Zn$_{2}$Zr$_{3}$Hf [P4mm, tetragonal], constrained to the HfZr$_{3}$Cu$_{2}$ lattice
functional: PBEsol
remark: without LO-TO splitting
top optical phonon: 205 cm⁻¹

3R-WS2 [R3m], -0.8% uniaxial strain along [1-100]
functional: r2SCAN+D3(BJ)
remark: without LO-TO splitting
top optical phonon: 441 cm⁻¹
measured: WS2 (P63/mmc): highest zone-centre phonon 438 cm⁻¹ (at 300 K, by infrared reflectance, on a pressed pellet)

InPt$_{2}$W [P4/mmm, tetragonal]
functional: HSE12s+SOC
remark: without LO-TO splitting
top optical phonon: 158 cm⁻¹

ZnRbSb [P6$_{3}$/mmc, hexagonal]
functional: PET-MAD-S 1.6 (machine-learned potential)
remark: without LO-TO splitting
top optical phonon: 203 cm⁻¹

AgH [P6$_{3}$/mmc, hexagonal]
functional: HSE06
remark: without LO-TO splitting
top optical phonon: 1035 cm⁻¹

BSi2As [I-42d], +1.5% biaxial strain in the (001) plane
functional: r2SCAN
remark: without LO-TO splitting
top optical phonon: 734 cm⁻¹

Ti$_{2}$Ta$_{4}$C$_{3}$ [P31m, trigonal]
functional: SevenNet-l3i5 (machine-learned potential)
remark: without LO-TO splitting
top optical phonon: 665 cm⁻¹

GaW$_{2}$C [R3m, rhombohedral], under biaxial strain of -1.2% in the (0001) plane
functional: r2SCAN
remark: without LO-TO splitting
top optical phonon: 699 cm⁻¹

TaKO$_{3}$ [R-3, rhombohedral]
functional: PBEsol
remark: without LO-TO splitting
top optical phonon: 776 cm⁻¹
measured: TaKO3 (phase not stated): highest zone-centre phonon 830 cm⁻¹ (80 K, LO4 mode, differential Raman)

LiLaOSe [P4/nmm, tetragonal]
functional: r2SCAN+D3(BJ)
remark: without LO-TO splitting
top optical phonon: 493 cm⁻¹

super-Cmcm InSb, uniaxially strained by +2.4% along [001]
functional: r2SCAN
remark: without LO-TO splitting
top optical phonon: 152 cm⁻¹
measured: unstrained InSb (zincblende, F-43m): highest zone-centre phonon 179.6 cm⁻¹ (300 K, polarized micro-Raman)

Co$_{3}$Si [P6$_{3}$/mmc, hexagonal], uniaxially strained by +2.4% along [0001]
functional: LDA
remark: without LO-TO splitting
top optical phonon: 366 cm⁻¹

V$_{2}$MgO$_{6}$ [C2/m, monoclinic]
functional: MACE-MPA-0 (machine-learned potential)
remark: without LO-TO splitting
top optical phonon: 991 cm⁻¹
measured: highest zone-centre phonon 925 cm⁻¹ (powder, Raman)

Cd2Zn3S3Se2 [R3m]
functional: PET-MAD-S 1.6 (machine-learned potential)
remark: without LO-TO splitting
top optical phonon: 320 cm⁻¹

Lu$_{3}$MgN [Pm-3m, cubic]
functional: PET-OMAD-S (machine-learned potential)
remark: without LO-TO splitting
top optical phonon: 388 cm⁻¹

SnPb$_{3}$S$_{4}$ [R-3m, rhombohedral], at p = 4 GPa
functional: PBEsol
remark: without LO-TO splitting
top optical phonon: 250 cm⁻¹

TaNiSi [F-43m]
functional: HSE06
remark: without LO-TO splitting
top optical phonon: 312 cm⁻¹

Al$_{3}$Ga$_{2}$P$_{4}$As [Imm2, orthorhombic], under biaxial strain of +2.4% in the (010) plane
functional: r2SCAN+D4
remark: without LO-TO splitting
top optical phonon: 459 cm⁻¹

Zn$_{6}$AuPdIr$_{4}$ [I4/mmm, tetragonal], uniaxially strained by -1% along [001]
functional: PBEsol
remark: without LO-TO splitting
top optical phonon: 240 cm⁻¹

ZnFeLa$_{2}$O$_{6}$ [R-3, rhombohedral], at p = 15 GPa
functional: CHGNet 0.3.0 (machine-learned potential)
remark: without LO-TO splitting
top optical phonon: 613 cm⁻¹

NiIr$_{4}$ [R-3m, rhombohedral], under biaxial strain of -1% in the (0001) plane
functional: r2SCAN
remark: without LO-TO splitting
top optical phonon: 262 cm⁻¹

NbTi2AlB [P4/mmm]
functional: r2SCAN
remark: without LO-TO splitting
top optical phonon: 728 cm⁻¹

WZr [Fd-3m, cubic]
functional: PET-OMAD-S (machine-learned potential)
remark: without LO-TO splitting
top optical phonon: 215 cm⁻¹

Ta2Au [Fmmm]
functional: PET-OMat-S (machine-learned potential)
remark: without LO-TO splitting
top optical phonon: 172 cm⁻¹

Ag$_{5}$Ca [P6/mmm, hexagonal]
functional: PBEsol
remark: without LO-TO splitting
top optical phonon: 225 cm⁻¹

TiNbGeC [P-6m2]
functional: PET-OMat-S (machine-learned potential)
remark: without LO-TO splitting
top optical phonon: 621 cm⁻¹

Heusler HfPd2Sn [Fm-3m]
functional: BEEF-vdW
remark: without LO-TO splitting
top optical phonon: 140 cm⁻¹

Cd2Hg3STe4 [Cm], -1.6% uniaxial strain along [010]
functional: PET-MAD-S 1.6+D3(BJ) (machine-learned potential)
remark: without LO-TO splitting
top optical phonon: 255 cm⁻¹

WAg5 [R32]
functional: EAM (force field)
remark: without LO-TO splitting
top optical phonon: 173 cm⁻¹

CuAgPt [I4mm, tetragonal]
functional: EAM (force field)
remark: doubtful: it relaxed to a cell whose proportions differ from the given one's by over 8%; without LO-TO splitting
top optical phonon: 206 cm⁻¹

kesterite SnZnCu$_{2}$Se$_{4}$, under biaxial strain of +0.5% in the (100) plane
functional: PET-OMat-S (machine-learned potential)
remark: without LO-TO splitting
top optical phonon: 209 cm⁻¹
measured: unstrained SnZnCu2Se4 (I-4): highest zone-centre phonon 236 cm⁻¹ (powder, Raman)

NbPd2 [Immm], at 2 GPa
functional: r2SCAN
remark: without LO-TO splitting
top optical phonon: 199 cm⁻¹